Computed values

We ran SevenNet-l3i5+D3(BJ) (machine-learned potential) on cubic Hg4STe3 (space group P-43m) (+1.5% biaxial strain in the (001) plane) and found that its strain-induced change in total energy is 1.048 meV/atom and its average in-plane normal stress (+ tensile, − compressive) is 0.340 GPa.
We ran mBEEF on monoclinic francium silver copper sulfide (FrAgCu2S2) (space group C2/c) (P-1 order) and found that its directional harmonic mean hole mass ⟨1/mh*⟩⁻¹ is 0.779 m_0.
When rhombohedral KMg4Bi3 intermetallic (space group R-3m) is calculated with r²SCAN, the average volume per atom is 32.1 Å^3/atom.
When tetragonal francium nickel hydride (Fr2NiH4) (space group I4/mmm) is calculated with M06-SX, the average volume per atom is 24.3 Å^3/atom.
When tetragonal calcium bismuth oxide (Ca7Bi3O2) (space group I4/mmm) is calculated with TM (remark: doubtful: it includes the strain energy of another functional's geometry), the formation enthalpy is -1.58 eV atom⁻¹.
When rhombohedral BaLa2Pt intermetallic (space group R-3m) is calculated with HSE06, the average volume per atom is 43.0 Å^3/atom.
When TiCr2AlC2 (space group P63/mmc) is calculated with PET-OMat-S (machine-learned potential), the average volume per atom is 11.0 Å^3/atom.
We ran PET-OMat-S (machine-learned potential) on trigonal molybdenum iridium nickel silicide (Mo3Ir2NiSi3) (space group P3m1) and found that its formation enthalpy is 0.00 eV atom⁻¹.
We ran PBEsol+SOC on tetragonal YOF and found that its theoretical VBM–CBM gap is 5.01 eV. In experiments on YOF (R-3m), the band gap is 7.2 eV (powder).
We ran PBEsol on tetragonal zirconium palladium nickel germanide (ZrPd2NiGe2) (space group P-4m2) and found that its electronic DOS in a window of about ±0.2 eV centered on the Fermi energy is 0.750 states/eV per atom.
When orthorhombic calcium zinc oxide (CaZnO2) (space group Pmmn) is calculated with optB88-vdW, the me* is 0.31 m_0.
When monoclinic scandium tantalum carbide (Sc2TaC2) (space group C2/c) (-3% biaxial strain in the (001) plane) is calculated with r²SCAN+SOC, the electronic DOS in a window of about ±0.2 eV centered on the Fermi energy is 0.328 states/eV per atom, the strain-induced change in total energy is 29.45 meV/atom and the average in-plane normal stress (+ tensile, − compressive) is -11.41 GPa.